Simulation summary

1. rhombohedral AlZn3GaSe6 (space group #160): HSE06+D3(BJ) theoretical band gap 0.47 eV
2. Na2Sc2SeTe3 (space group C2): GGA-PBEsol mean distance from the Sc site to its 4 nearest neighbours 2.713 Å
3. orthorhombic ZnAs2 (space group #33): PET-MAD-S 1.6 (machine-learned potential) formation energy -0.21 eV/atom [lab value: ZnAs2 (P21/c): formation enthalpy -7.6 kcal/mol (298 K)]
4. cubic Cs2NaLuI6 (space group #225): N12 bulk modulus 12 GPa
5. rhombohedral Ga3Al2N4P (space group #160), biaxially strained by -0.5% in the (10-10) plane: r2SCAN+D3(BJ) theoretical band gap 0.00 eV
6. rhombohedral Ta4Pt (space group #166): GGA-PBEsol density of states within about 0.2 eV of the Fermi level 0.991 states/eV per atom, shear modulus (Hill average) 65.75 GPa, Young's modulus (Hill average) 180.0 GPa, elastic constant C11 320.9 GPa, elastic constant C12 197.9 GPa, elastic constant C13 164.4 GPa
7. monoclinic Au2AgCuIn2 (space group #5): HSE (remark: without LO-TO splitting) highest zone-center phonon 205 cm-1
8. HfSnS4 (space group P3m1), +1.5% uniaxial strain along [1-100]: rVV10 energy relative to the unstrained cell 1.878 meV/atom, uniaxial stress, positive in tension 1.700 GPa
9. monoclinic Cd2Zn3O5 (space group #8), +1.2% strain applied along the [100] axis: HSE volume 13.5 Å³/atom
10. monoclinic Al3Te2Se (space group #12): DFT-LDA density of states within about 0.4 eV of the Fermi level 0.389 states/eV per atom
11. cubic IrSbSe (space group #198), lattice fixed to that of IrSbS: DFT-LDA theoretical smallest direct gap 1.451 eV
12. LiPN2 (space group I-42d): DFT-LDA volume 9.1 Å³/atom [lab value: volume 9.31 Å³/atom (diffraction)]